Computed values

B1 potassium iodide by RPBE → isotropic shear modulus 4.82 GPa, isotropic Young's modulus 12.1 GPa, isotropic Poisson's ratio 0.257, elastic constant C11 17.1 GPa, elastic constant C12 3.9 GPa, elastic constant C13 3.9 GPa; vs measured: shear modulus 6.2 GPa (cubic), Young's modulus 14 GPa, Poisson's ratio 0.3, C11 27.4 GPa (cubic, single crystal, 298 K), C12 4.5 GPa (295 K)
rock-salt EuTe (space group Fm-3m) by GGA-PBE → isotropic shear modulus 23.3 GPa, isotropic Young's modulus 56.8 GPa, isotropic Poisson's ratio 0.218, elastic constant C11 89.3 GPa, elastic constant C12 5.8 GPa, elastic constant C13 5.8 GPa; vs measured: C11 93.6 GPa (77.6 K), C12 6.7 GPa (77.6 K)
diiron arsenide (space group P4/nmm) by rev-vdW-DF2 → isotropic shear modulus 39.7 GPa, isotropic Young's modulus 110 GPa, isotropic Poisson's ratio 0.381, elastic constant C11 203 GPa, elastic constant C12 95.0 GPa, elastic constant C13 134 GPa
ScF3 (space group Pm-3m) by HSE06 → isotropic shear modulus 43.8 GPa, isotropic Young's modulus 114 GPa, isotropic Poisson's ratio 0.305, elastic constant C11 253 GPa, elastic constant C12 19.7 GPa, elastic constant C13 19.7 GPa
B32 InLi by vdW-DF-cx → isotropic shear modulus 13.1 GPa, isotropic Young's modulus 35.0 GPa, isotropic Poisson's ratio 0.341, elastic constant C11 40.6 GPa, elastic constant C12 34.5 GPa, elastic constant C13 34.5 GPa; vs measured: C11 55.89 GPa (single crystal, 293 K, ultrasonic), C12 41.69 GPa (single crystal, 293 K, ultrasonic)
BFeO$_4$Pb (space group Pnma) by revPBE → isotropic shear modulus 24.1 GPa, isotropic Young's modulus 60.7 GPa, isotropic Poisson's ratio 0.259, elastic constant C11 32.1 GPa, elastic constant C12 27.0 GPa, elastic constant C13 40.7 GPa
rhodochrosite (manganous carbonate) by r²SCAN+D3 (remark: D3 may have made this false) → isotropic shear modulus 48.2 GPa, isotropic Young's modulus 127 GPa, isotropic Poisson's ratio 0.314, elastic constant C11 222 GPa, elastic constant C12 95.2 GPa, elastic constant C13 76.9 GPa; vs measured: C11 224 GPa (Brillouin scattering), C12 93 GPa (Brillouin scattering), C13 76 GPa (Brillouin scattering)
dhcp La (space group P63/mmc) by LDA → isotropic shear modulus 20.4 GPa, isotropic Young's modulus 49.9 GPa, isotropic Poisson's ratio 0.224, elastic constant C11 60.4 GPa, elastic constant C12 20.8 GPa, elastic constant C13 9.9 GPa; vs measured: shear modulus 14.3 GPa (dhcp, 300 K), Young's modulus 37.7 GPa, Poisson's ratio 0.288 (A3 (hexagonal))
alpha-tungsten silicide by HSE06+D3 → isotropic shear modulus 237 GPa, isotropic Young's modulus 548 GPa, isotropic Poisson's ratio 0.155, elastic constant C11 509 GPa, elastic constant C12 140 GPa, elastic constant C13 108 GPa; vs measured: shear modulus 204 GPa, Young's modulus 468 GPa, Poisson's ratio 0.14, C11 442.8 GPa, C12 121.7 GPa, C13 81 GPa
rock-salt calcium monotelluride (space group Fm$\bar{3}$m) by PBE0 → isotropic shear modulus 25.6 GPa, isotropic Young's modulus 63.1 GPa, isotropic Poisson's ratio 0.233, elastic constant C11 88.0 GPa, elastic constant C12 15.0 GPa, elastic constant C13 15.0 GPa
wolframite indium orthotantalate by optB86b-vdW → isotropic shear modulus 70.1 GPa, isotropic Young's modulus 186 GPa, isotropic Poisson's ratio 0.324, elastic constant C11 250 GPa, elastic constant C12 148 GPa, elastic constant C13 145 GPa
hcp Ho (space group P63/mmc) by vdW-DF2 → isotropic shear modulus 25.6 GPa, isotropic Young's modulus 64.1 GPa, isotropic Poisson's ratio 0.250, elastic constant C11 75.0 GPa, elastic constant C12 24.0 GPa, elastic constant C13 26.0 GPa; vs measured: shear modulus 26.3 GPa (hexagonal), Young's modulus 67.1 GPa (293 K), Poisson's ratio 0.231 (hcp), C11 76.12 GPa (α, hcp, single crystal, 300 K, adiabatic), C12 26.1 GPa (hcp, 300 K), C13 21 GPa (295 K, measured values compiled by Hearmon)
lanthanum(III) phosphate (space group P2$_1$/c) by rVV10 → isotropic shear modulus 51.5 GPa, isotropic Young's modulus 134 GPa, isotropic Poisson's ratio 0.303, elastic constant C11 238 GPa, elastic constant C12 69.7 GPa, elastic constant C13 66.9 GPa; vs measured: shear modulus 58 GPa (polycrystal), Young's modulus 133 GPa (monazite), Poisson's ratio 0.28 (monazite)
goslarite (ZnSO$_4$·7H$_2$O) by r²SCAN+D3 → isotropic shear modulus 11.4 GPa, isotropic Young's modulus 30.2 GPa, isotropic Poisson's ratio 0.328, elastic constant C11 41.1 GPa, elastic constant C12 24.6 GPa, elastic constant C13 24.0 GPa
zinc-blende AlP (space group F-43m) by revPBE → isotropic shear modulus 46.8 GPa, isotropic Young's modulus 117 GPa, isotropic Poisson's ratio 0.255, elastic constant C11 123 GPa, elastic constant C12 58.2 GPa, elastic constant C13 58.2 GPa
elemental lead (space group Fm$\bar{3}$m) by MS2 → isotropic shear modulus 13.0 GPa, isotropic Young's modulus 36.0 GPa, isotropic Poisson's ratio 0.380, elastic constant C11 58.6 GPa, elastic constant C12 45.5 GPa, elastic constant C13 45.5 GPa; vs measured: shear modulus 5.4 GPa (polycrystal, rolled), Young's modulus 16 GPa (thin rod), Poisson's ratio 0.434 (fcc, polycrystal, derived from measured Young's and bulk moduli), C11 49.5 GPa (at room temperature, on a single crystal), C12 41 GPa (single crystal, 298 K)
scheelite-type lutetium lithium fluoride by GGA-PBE → isotropic shear modulus 34.1 GPa, isotropic Young's modulus 89.9 GPa, isotropic Poisson's ratio 0.317, elastic constant C11 125 GPa, elastic constant C12 50.5 GPa, elastic constant C13 58.3 GPa
AlCTi$_2$ MAX phase (space group P6$_3$/mmc) by GGA-PBEsol → isotropic shear modulus 120 GPa, isotropic Young's modulus 282 GPa, isotropic Poisson's ratio 0.177, elastic constant C11 320 GPa, elastic constant C12 66.4 GPa, elastic constant C13 64.5 GPa; vs measured: shear modulus 116 GPa (ceramic), Young's modulus 277 GPa (polycrystal, ultrasonic speeds of sound), Poisson's ratio 0.169 (300 K, resonant ultrasound spectroscopy)
Bi$_5$CsTi$_3$ (space group P6/mmm) by r²SCAN+D3 → isotropic shear modulus 17.7 GPa, isotropic Young's modulus 44.8 GPa, isotropic Poisson's ratio 0.264, elastic constant C11 90.1 GPa, elastic constant C12 38.8 GPa, elastic constant C13 15.1 GPa
Na (space group Im-3m) by vdW-DF3-opt2 → isotropic shear modulus 2.57 GPa, isotropic Young's modulus 6.99 GPa, isotropic Poisson's ratio 0.358, elastic constant C11 9.0 GPa, elastic constant C12 7.9 GPa, elastic constant C13 7.9 GPa; vs measured: shear modulus 2.53 GPa (bcc, 298 K), Young's modulus 6.8 GPa (bcc, 298 K), Poisson's ratio 0.342 (bcc), C11 7.39 GPa (single crystal, 299 K, low reliability), C12 6.22 GPa (cubic, single crystal, 299 K)
NaCl-type calcium monoselenide by revPBE+D3 → isotropic shear modulus 36.7 GPa, isotropic Young's modulus 89.5 GPa, isotropic Poisson's ratio 0.219, elastic constant C11 130 GPa, elastic constant C12 14.6 GPa, elastic constant C13 14.6 GPa
cadmium silicon diphosphide chalcopyrite by HSE06 → isotropic shear modulus 43.4 GPa, isotropic Young's modulus 111 GPa, isotropic Poisson's ratio 0.278, elastic constant C11 129 GPa, elastic constant C12 58.8 GPa, elastic constant C13 66.3 GPa
sodium nitrite (space group Imm2) by vdW-DF-cx → isotropic shear modulus 11.3 GPa, isotropic Young's modulus 29.3 GPa, isotropic Poisson's ratio 0.299, elastic constant C11 29.9 GPa, elastic constant C12 17.8 GPa, elastic constant C13 8.9 GPa
Ag (space group Fm-3m) by revPBE+D3 → isotropic shear modulus 39.5 GPa, isotropic Young's modulus 107 GPa, isotropic Poisson's ratio 0.349, elastic constant C11 145 GPa, elastic constant C12 104 GPa, elastic constant C13 104 GPa; vs measured: shear modulus 30 GPa (polycrystal, annealed, commercial purity), Young's modulus 79 GPa (polycrystal, 291 K, worked, static or longitudinal vibrations), Poisson's ratio 0.37 (fcc), C11 124 GPa (A1, single crystal, 298 K, adiabatic), C12 94 GPa (single crystal, 300 K)